First-principles data

Within HSE06, beta-Zn2V2O7 [C2/m] (at 12 GPa) is found to have a calculated smallest direct gap of 3.491 eV.
Within r2SCAN, Sc2AsPO8 [I-4m2] (+0.75% biaxial strain in the (001) plane) is found to have a lattice constant a of 6.729 Å, a lattice constant c of 5.942 Å, a density of 3.997 g/cm³, a mean distance to the nearest neighbour of 1.709 Å, a shortest distance from Sc to its first shell of neighbours of 2.134 Å and a longest distance from Sc to its first shell of neighbours of 2.323 Å.
Within PBEsol, Cu2CoPtAl4 [Cmmm] is found to have a volume of 12.9 Å³ per atom.
Within PBEsol, GaAlNAs [P3m1] (+1.6% biaxial strain in the (0001) plane, other dimensions held) is found to have a density of states within about 0.2 eV of the Fermi level of 0.101 states/eV per atom, an energy relative to the unstrained cell of 5.915 meV/atom and a mean in-plane stress, positive in tension of 3.604 GPa.
CaCu5-type LaNi5 (+1.6% biaxial strain in the (0001) plane, other dimensions held) was studied in PBE, where its density of states within about 0.2 eV of the Fermi level equals 0.999 states/eV per atom, its spin polarisation near the Fermi level equals -31.49 % and its largest spin moment on one atom equals 0.332 μB.
Within PBEsol, KCuVN2 [P-4m2] is found to have a volume of 15.0 Å³ per atom.
Sr2FeNbO6 [P4/mmm] was studied in MACE-MPA-0 (machine-learned potential), where its volume equals 13.2 Å³ per atom.
Within PBE, InGaBSb3 [Cm] is found to have a shortest distance from In to its first shell of neighbours of 2.773 Å and a longest distance from In to its first shell of neighbours of 2.864 Å.
TiNbGe2Si2 [F222] (+1% uniaxial strain along [010]) was studied in PBEsol, where its longest distance from Ge to its first shell of neighbours equals 2.868 Å and its mean transverse strain equals -0.093 %.
Within HSE06, AgInS2 [I-42d] (on the lattice of AgInSe2) is found to have a calculated smallest direct gap of 1.254 eV. Measurements on unstrained AgInS2 (chalcopyrite, I-42d) find a band gap of 1.87 eV (direct).
Within LDA, La2Co2O3Se2 [I4/mmm] (spins alternating (101) planes) (remark: doubtful: it includes the strain energy of another functional's geometry) is found to have an energy relative to the ferromagnetic start of -135.0 meV per Co atom.
Within PBE, WMoO6 [Amm2] is found to have a volume of 14.5 Å³ per atom.
Within r2SCAN, HfTiCu2Ge2 [I4mm] is found to have a density of states within about 0.4 eV of the Fermi level of 0.344 states/eV per atom.
tetragonal TaRu (-1% biaxial strain in the (110) plane) was studied in PET-OMAD-S (machine-learned potential), where its energy relative to the unstrained cell equals 2.766 meV/atom and its mean in-plane stress, positive in tension equals -2.978 GPa.
HfVN2 [P-6m2] was studied in SevenNet-l3i5 (machine-learned potential), where its shear modulus (Hill average) equals 119.3 GPa, its Young's modulus (Hill average) equals 313.0 GPa, its elastic constant C11 equals 415.5 GPa, its elastic constant C12 equals 181.7 GPa, its elastic constant C13 equals 185.7 GPa and its elastic constant C33 equals 582.1 GPa.
AlBN2 [Pmc21] (+3% uniaxial strain along [100], other dimensions held) was studied in PBEsol, where its static permittivity equals 12.5.
Within PET-OMat-S (machine-learned potential), Ti3SiGe4 [P-43m] (on the lattice of Sn3SiGe4) is found to have a bulk modulus of 36 GPa.
Within PET-OMat-S (machine-learned potential), ordered Hf0.5Zr0.5C [R-3m] (-2.4% uniaxial strain along [1-100]) is found to have an energy relative to the unstrained cell of 9.078 meV/atom and a uniaxial stress, positive in tension of -9.588 GPa.
Within PBE, ZnSiO3 [Pnma] (remark: doubtful: it includes the strain energy of another functional's geometry) is found to have an energy relative to the Cm structure of -48.05 meV/atom.
Within revPBE, a 2D slab of MoSeTe is found to have a mean electron mass of 0.60 electron masses.
B2NP [P-6m2] was studied in GFN1-xTB (tight binding) (remark: doubtful: it relaxed to a cell whose proportions differ from the given one's by over 8%), where its elastic constant C44 equals 3.61 GPa.
Ti2Ag [I4/mmm] (on the lattice of Zr2Ag) was studied in PBEsol, where its mean Fermi velocity equals 3.227 10⁵ m/s.
Within MACE-MPA-0 (machine-learned potential), TiGeO4 [Cmmm] (on the lattice of SnGeO4) is found to have a bulk modulus of 136 GPa.
Mg2ScPO2 [I4/mmm] (at 16 GPa) was studied in PBEsol, where its volume equals 12.0 Å³ per atom.
Within PET-OMat-S (machine-learned potential), NbRuB [P-62m] (remark: without LO-TO splitting) is found to have a top optical phonon of 554 cm⁻¹.
WMo2N3 [Cmc21] was studied in r2SCAN, where its lattice constant a equals 2.844 Å, its lattice constant b equals 14.81 Å, its lattice constant c equals 5.720 Å, its density equals 11.51 g/cm³, its mean distance to the nearest neighbour equals 2.166 Å and its shortest distance from Mo to its first shell of neighbours equals 2.172 Å.
SiO2 [C2221] was studied in SevenNet-0 (machine-learned potential), where its volume equals 15.8 Å³ per atom. As measured, it has a volume of 15.08 Å³/atom (diffraction).
Within PET-OMAD-S (machine-learned potential), Ta2NbC3 [Immm] is found to have a volume of 11.0 Å³ per atom.
ZrTiCl8 [P2] was studied in PBE0, where its calculated smallest direct gap equals 4.541 eV.
As2SiO5 [Cmc21] was studied in LDA, where its energy of formation equals -1.98 eV per atom.
ordered Si0.25Ge0.75O2 [Immm] (-2% biaxial strain in the (001) plane) was studied in PBE, where its longest distance from O to its first shell of neighbours equals 1.962 Å and its strain normal to the (001) plane equals 0.601 %.
ordered InP0.8As0.2 [R3m] was studied in PBE, where its density equals 4.743 g/cm³, its mean distance to the nearest neighbour equals 2.588 Å, its lattice constant a equals 4.246 Å, its lattice constant c equals 52.01 Å and its mean distance from the In site to its 4 nearest neighbours equals 2.600 Å.